DFT results

DD-r2SCANH with spin-orbit coupling predicts that gahnite (Al2ZnO4) has a computed E_gap of 7.75 eV.

r2SCAN+U predicts that Mo2ZnO4 (#57) has a formation enthalpy of -1.80 eV/atom.

the study of doping limits (r2SCAN+rVV10, against HSE06's band edges) predicts that Sr3TeS2 (#12) has a p-type doping limit relative to the valence band maximum of -0.45 eV, an n-type Fermi-level limit below EC of -1.32 eV and a larger of the n-type and p-type doping limits of -0.45 eV.

r2SCAN predicts that BaLu2S4 (Pnma) has a compression modulus of 68 GPa.

r2SCAN+rVV10 gives SnNi2Se2 (#139) a ρ of 7.18 g/cm3, a formation energy with respect to competing phases of 250 meV per atom, a cohesive energy of the solid of 3.87 eV/atom and an electronic DOS g(EF) of 0.58 per eV per atom.

G₀W₀@r2SCAN gives MoK2O3S (#12) a min. Eg^dir (G0W0, r2SCAN start) of 5.53 eV and a G₀W₀/r²SCAN gap difference Eg(direct) − Eg(fundamental) of 0.00 eV.

r2SCAN+rVV10 gives ReTeSe (#216) a formation enthalpy of -0.31 eV/atom.

r2SCAN predicts that the (112) facet of In2Pd2Ni4N (#123) (no spin) has a work function Φ of 4.75 eV.

r2SCAN gives the (111) facet of MoZr2Si2 (#127) a work function Φ of 4.16 eV.

In experiments on YFe4Ge2 (Pnnm), the ordered moment is 0.63 μB (polycrystal, for Fe, 1.5 K, neutron powder diffraction). r2SCAN predicts that YFe4Ge2 (P42/mnm) has a largest atomic magnetic moment of 2.70 Bohr magnetons, a net magnetization of 1.09 T, an abs(P(EF)) of 31 % and an energy gain of the FM state over the most stable alternative spin configuration of 40 meV per magnetic atom.

r2SCAN predicts that the (100) facet of LaOF (#62) has an ionization potential of 5.71 eV.

r2SCAN+U gives a neutral vacant Mo site (Va(Mo)) in MoSc3O7 (#20) (Mo-rich) a ΔEf of 4.89 eV.

r2SCAN gives CsPaO3 (C2/m) a modulus of elasticity in shear of 19 GPa and a Young's modulus E of 50 GPa.

HSE06 predicts that PdF2 (#87) has a computed smallest direct gap of 3.50 eV.

r2SCAN gives Zr15Sc4N20 (#166) a magnetic moment per atom of 0.00 Bohr magnetons per atom.

r2SCAN predicts that the (11-1) facet of Ti2Ge3Si (#5) has a γ_surf of 1.41 J m-2.